Simulation summary

We ran r²SCAN on Ga<sub>2</sub>AlN<sub>2</sub>Sb in Cm and found that its volume per atom is 15.1 Å^3/atom. When the Co-Pt-Pd compound Co<sub>2</sub>PtPd in P4/mmm is calculated with r²SCAN, the volume per atom is 13.3 Å^3/atom. When MgCu<sub>2</sub>GeTe<sub>3</sub>Se in Cm is calculated with HSE, the volume per atom is 27.0 Å^3/atom. When Sr4SSe3 in P4/mmm is calculated with HSE03, the volume per atom is 30.0 Å^3/atom. We ran r²SCAN on ZnAlSbSe in R3m and found that its volume per atom is 26.2 Å^3/atom. When Sr<sub>2</sub>MnCdO<sub>2</sub>Se<sub>2</sub> in Cm is calculated with PET-OMat-S (machine-learned potential), the volume per atom is 23.2 Å^3/atom. When the Y-Rh-Zn compound Y<sub>3</sub>RhZn<sub>2</sub> in P4/mmm is calculated with HSE, the volume per atom is 22.0 Å^3/atom. We ran GGA-PBEsol on h-YInO<sub>3</sub> and found that its volume per atom is 13.9 Å^3/atom. Measurements on it find a volume of 13.86 Å³/atom (diffraction). We ran r²SCAN on the La-Ir-Zn compound LaIrZn in P-6m2 (uniaxial strain ∥ [1-100]: +0.8%) and found that its volume per atom is 22.0 Å^3/atom. When gallium aluminum arsenide (Ga<sub>3</sub>Al<sub>4</sub>As<sub>7</sub>) in I-4m2 is calculated with HSE, the volume per atom is 22.9 Å^3/atom. When ordered MoAs<sub>0.5</sub>P<sub>0.5</sub> in Imm2 is calculated with GGA-PBEsol, the volume per atom is 15.0 Å^3/atom. When cubic antiperovskite Mn<sub>3</sub>CuN is calculated with r²SCAN (remark: not the ground state), the volume per atom is 12.2 Å^3/atom.